formula & space group & experiment & functional & remark & result \\
\hline
monoclinic LiInTeS & Cc & - & r²SCAN+rVV10 shifted to the HSE06 gap & - & refractive index at 589 nm (at 4° from a) 2.62; refractive index at 589 nm (along b) 2.64; refractive index at 589 nm (nearly perpendicular to the ab plane) 2.68 \\
trigonal Rb$_{3}$Ag$_{2}$CoCl$_{9}$ & P$\bar{3}$m1 & - & DFT-HSE06 & - & theoretical band gap 0.00 eV \\
cubic Am & Fm$\bar{3}$m & Am (P63/mmc): Debye temperature = 121 K (compiled low-temperature limit) & DFT-r2SCAN & metallic, and in good metals electrons carry most of the heat & bulk over shear modulus 1.61; longitudinal sound speed 1.89 km/s; transverse sound speed 1.10 km/s; mean sound speed 1.23 km/s; Debye temperature 113 K; minimum lattice thermal conductivity 0.22 W/(m K) \\
tetragonal NiRu$_{2}$Ir$_{9}$ & P4/mmm & - & DFT-r2SCAN & - & net magnetic moment 0.05 μB per atom \\
rhombohedral Sc$_{2}$ZrCu$_{9}$ & R$\bar{3}$m & - & DFT-r2SCAN & - & states at the Fermi level 0.79 per eV per atom \\
orthorhombic Sr$_{2}$ZnRuO$_{5}$ & Cmc2$_{1}$ & - & DFT-r2SCAN & - & energy above hull 63 meV/atom; cohesive energy 4.97 eV/atom; density 5.94 g/cm³ \\
C13H8AgF3N4O3S2 & P-1 & - & r²SCAN+rVV10 & - & bulk modulus 24 GPa \\
C3H5F5N2Ti & P-1 & - & r²SCAN+rVV10 & - & theoretical band gap 2.58 eV \\
orthorhombic MnGeF$_{4}$ & Pmn2$_{1}$ & - & r²SCAN+U & - & electrons per atom (filled shells, F 2p) 5.7; band centre from the valence band top (filled shells, F 2p) -4.27 eV \\
YSc2Zr2 & P4/mbm & - & DFT-r2SCAN & - & unscreened plasma energy of free electrons 2.74 eV; least unscreened plasma energy over polarisations 2.46 eV; lowest plasmon 8.35 eV; plasmonic quality −ε1/ε2 at 633 nm 0.04; sunlight absorbed by an opaque piece 42 %; daylight through a 10 nm film 19 % \\
tetragonal ZrCuGeAs & P4/nmm & - & DFT-r2SCAN & - & electrons per atom (filled shells, Zr 4d) 3.2; band centre from the Fermi level (filled shells, Zr 4d) -2.74 eV; electrons per atom (filled shells, Cu 3d) 9.7; band centre from the Fermi level (filled shells, Cu 3d) -3.54 eV; electrons per atom (filled shells, Ge 4s) 1.4; band centre from the Fermi level (filled shells, Ge 4s) -9.23 eV \\
hexagonal Ni$_{3}$RuIr$_{3}$ & P6$_{3}$/m & - & DFT-r2SCAN & - & resistivity times mean free path along worst axis 15.5 ×10⁻¹⁶ Ω m²; spin polarisation of current -3 % \\
orthorhombic ScCu$_{6}$Zn$_{6}$ & Immm & - & DFT-r2SCAN & - & reflectance (450 nm) 54 %; reflectance (550 nm) 68 %; reflectance (633 nm) 75 %; reflectance (650 nm) 76 % \\
ScCoCuIn & F-43m & - & DFT-r2SCAN & - & electrons per atom (filled shells, Sc 3d) 2.0; band centre from the Fermi level (filled shells, Sc 3d) -2.01 eV; electrons per atom (filled shells, Co 3d) 7.8; band centre from the Fermi level (filled shells, Co 3d) -2.28 eV; electrons per atom (filled shells, Cu 3d) 9.7; band centre from the Fermi level (filled shells, Cu 3d) -3.41 eV \\
tetragonal BaCa$_{2}$MgCu & P4/mmm & - & DFT-r2SCAN & - & states at the Fermi level 0.72 per eV per atom \\
monoclinic SrAg$_{2}$TeO$_{6}$ & P2$_{1}$/c & - & r²SCAN shifted to the HSE06 gap & - & refractive index at long wavelengths 3.01; electronic permittivity 9.07; refractive index at 589 nm 2.09; birefringence at long wavelengths 1.741; birefringence at 589 nm 0.819; onset of direct absorption at 1 per μm 1.74 eV \\